DFT results

CaY2H6 (I4/mmm)
functional: r²SCAN
magnetic moment: 0.0 μB/atom

rubidium hexabromoplatinate (P63mc)
functional: HSE06
computed least direct gap: 2.58 eV
computed band gap with spin-orbit coupling: 2.42 eV

gallium nitride (P3m1)
functional: r²SCANh
magnetic moment: 0.0 μB/atom

ZrVC (P4/nmm)
functional: PBE
volume: 14 Å³/atom

ordered ZrBr1.5Cl1.5 (Pmmn)
functional: r²SCAN+rVV10
density: 3.81 g/cm³
energy above competing phases: 8 meV/atom
cohesive energy: 4.39 eV/atom

Cu4Fe3O12 (Im-3)
functional: r²SCAN+U
magnetic moment: 0.0 μB/atom

LuB2C4 (Cmmm)
functional: r²SCAN
density: 6.00 g/cm³
energy above competing phases: 95 meV/atom
cohesive energy: 7.01 eV/atom
states at Fermi level: 0.14 per eV per atom

MgCr2TiO6 (R3)
functional: r²SCAN+U
volume: 10 Å³/atom

BaCu2F8 (I422)
functional: r²SCAN
formation energy: -2.3 eV/atom

Th3PaO8 (I4/mmm)
functional: r²SCAN
volume: 14 Å³/atom

TiNiGe (R3m)
functional: r²SCAN
magnetic moment: 0.0 μB/atom

Cs3CoO3I (P21)
functional: r²SCAN+U+rVV10
density: 3.98 g/cm³

lithium tungstate (P2/c)
functional: HSE06
computed band gap: 4.9 eV
expt.: Li2WO4 (R-3): optical gap 3.5 eV (indirect allowed Tauc fit, UV-Vis Kubelka-Munk Tauc plot)

RbMg3Co2In6 (P6/mmm)
functional: r²SCAN
largest atomic moment: 1.10 μB
magnetisation: 0.00 T
size of the spin polarisation at Fermi level: 0.0 %
lead of parallel spins over the best other order: -10 meV per magnetic atom

C15 LaOs2 (Fd-3m), (111) surface
functional: r²SCAN
surface energy: 1.3 J/m2

CaFe2ZrO6 (C2/c)
functional: r²SCAN
volume: 13 Å³/atom

SnP2S6 (R3)
functional: GW (G0W0 from r²SCAN)
computed band gap: 2.4 eV
expt.: band gap 2.3 eV (layered rhombohedral R3, single crystal, UV-Vis-NIR transmission)

huntite-type gadolinium chromium borate
functional: r²SCAN+U
magnetic moment: 0.8 μB/atom

Hf3Rh2IrBi3 (I-4m2)
functional: PBE
density: 12.94 g/cm³
cohesive energy: 5.68 eV/atom
states at Fermi level: 0.008 per eV per atom

Ru6IrB3 (P63mc)
functional: r²SCAN
computed band gap: 0.0 eV

platinum(II) iodide (R-3)
functional: HSE06
computed least direct gap: 2.15 eV

Mg3P2 (C2/m)
functional: r²SCAN
computed band gap: 2.1 eV
expt.: Mg3P2 (Ia-3): band gap 1.6 eV (approximate value)

orthorhombic YTiO3
functional: PBE
density: 5.26 g/cm³
energy above competing phases: 56 meV/atom
cohesive energy: 6.97 eV/atom
states at Fermi level: 0.28 per eV per atom

seleninyl fluoride (Ama2)
functional: r²SCAN
computed least direct gap: 4.89 eV